Calculated properties

[r²SCAN] SrCaInN(041) surface (space group Cmcm): work function φ = 2.97 eV
[r²SCAN] Ca2Pd6Sb(100) surface (space group Fm-3m): E_surf = 1.09 J/m^2
[r²SCAN] La15InSi24O72 (space group P1): E_form = -3.29 eV per atom
[r²SCAN+U] Ni16Si15CO48 (space group P1): volumetric mass density = 4.20 g/cc
[HSE06] BaMg2O3 (space group Immm): net spin moment = 0.00 μB/atom
[r²SCAN+rVV10, against HSE06's band edges] Bi2GeS4 (space group R-3m), C_i: donor transition level below the conduction band minimum = 0.23 eV, acceptor ionisation energy (E_A − E_V) = 1.00 eV, ionisation energy of the defect's deepest level with respect to the closer band edge = 0.23 eV
[r²SCAN] CrSi2-type vanadium digermanide: shear elastic modulus = 114 GPa, Young's modulus of elasticity = 271 GPa
[r²SCAN] Ti6NbRh5(123) surface (space group Immm): E_surf = 2.07 J/m^2
[G₀W₀@r²SCAN] CaSn4Te5 (space group I4/mmm): computed G₀W₀ quasiparticle band gap = 0.56 eV
[r²SCAN+rVV10] Ca2ScO3 (space group Immm): volume = 12.5 Å³/atom
[r²SCAN] epsilon-indium(II) selenide (space group P-6m2): r2SCAN high-frequency relative permittivity = 7.23; vs experiment: InSe (R3m): electronic permittivity 7.4 (in the basal plane)
[r²SCAN+rVV10] fluorite CdF2 (space group Fm-3m), no spin: volume = 12.9 Å³/atom; vs experiment: CdF2 (Fm-3m): volume 13.03 Å³/atom (diffraction)
[r²SCAN] CaIrB (space group Cmce): net spin moment = 0.00 μB/atom
[r²SCAN] Sc16O15(10-14) surface (space group R-3m): r2SCAN-calculated energy of nondissociative adsorption of NH3 = -1.16 eV
[r²SCAN] IrBe4Cd3Sn8P16 (space group I-4): net spin moment = 0.00 μB/atom
[HSE06] BaSrMgWO6 (space group F-43m): E_form = -2.79 eV per atom
[r²SCAN] ScAl2CON (space group R-3m): shear elastic modulus = 135 GPa, Young's modulus of elasticity = 327 GPa
[r²SCAN] ScPtSi2 (space group Pnma): volume = 17.0 Å³/atom
[r²SCAN+rVV10] YZr4N6 (space group C2/m): E_form = -1.86 eV per atom
[r²SCAN] Ba6Sc2Al4O15 (space group P2/c): E_form = -3.32 eV per atom
[HSE06] scheelite-type sodium metaperiodate (space group I4_1/a): volume = 14.4 Å³/atom; vs experiment: volume 14.18 Å³/atom (diffraction)
[r²SCAN] Fe2Ir (space group I4/mmm): maximum magnetic moment on an individual atom = 3.13 Bohr magnetons, magnetic polarization J = 2.08 T, spin polarization ratio at the Fermi energy (absolute value) = 40 %, E(lowest non-FM order) − E(FM) = 91 meV per magnetic atom
[r²SCAN+rVV10] Cu2HfSe3 (space group C2/m): E_form = -0.85 eV per atom
[LDA] Hf2HgN (space group Cmcm): volumetric mass density = 15.33 g/cc, decomposition energy ΔE_d (compound minus competing phases) = 13 meV atom⁻¹, density of states at the Fermi level = 0.42 per eV per atom